Simulation summary

compound  symmetry  system  observed  method  remark  result
K₅CuSbAs  R3m  -  -  PET-MAD-S 1.6 (machine-learned potential)  -  bulk modulus 19 GPa
K2CdSnS4  I-4  -  -  WC  doubtful: it includes the strain energy of another functional's geometry  formation energy -0.86 eV per atom
cuprous oxide (Cu₂O)  Fm-3m  -  Cu2O (cuprite, Pn-3m): highest zone-centre phonon = 605 cm⁻¹ (single crystal, infrared reflectance with Kramers-Kronig transformation)  r²SCAN  without LO-TO splitting  highest zone-center phonon 85 cm⁻¹
ZnGa2SiAsP3  Cm  -  -  HSE06  -  theoretical band gap 2.07 eV
NaCu₃S₂  P-3m1  -  -  DSH  -  theoretical smallest direct gap 3.097 eV
stannite-type copper cadmium tin selenide  -  -3.6% (100) biaxial strain, out-of-plane dimension fixed  unstrained Cu2CdSnSe4 (tetragonal, I-42m): band gap = 0.89 eV  TPSSh  -  theoretical band gap 0.44 eV
RbO₂Cl  Cmcm  -  -  r²SCAN  -  formation energy -0.77 eV per atom
Mg₂Zn₃CdS₂Se₄  P1  (100) in-plane biaxial strain of -3%  -  HSE06  -  lowest optical phonon at the zone centre (negative if imaginary) 50.87 cm⁻¹
MgNi₂Ga  P4/mmm  -  -  SCAN  -  density of states within about 0.2 eV of the Fermi level 0.550 states/eV per atom; mean Fermi velocity 4.658 10⁵ m/s
double perovskite Ba₂MgTeO₆  -  -  -  r²SCAN  -  longitudinal speed of sound in a polycrystal 6.033 km/s; transverse speed of sound in a polycrystal 3.533 km/s; elastic Debye temperature 490.8 K
SrCuBiTe₃  P2₁/m  -  -  SCAN0  -  theoretical band gap 2.04 eV
PdSe₂Br₆  P-1  under 2 GPa pressure  -  M06-2X  -  theoretical smallest direct gap 4.753 eV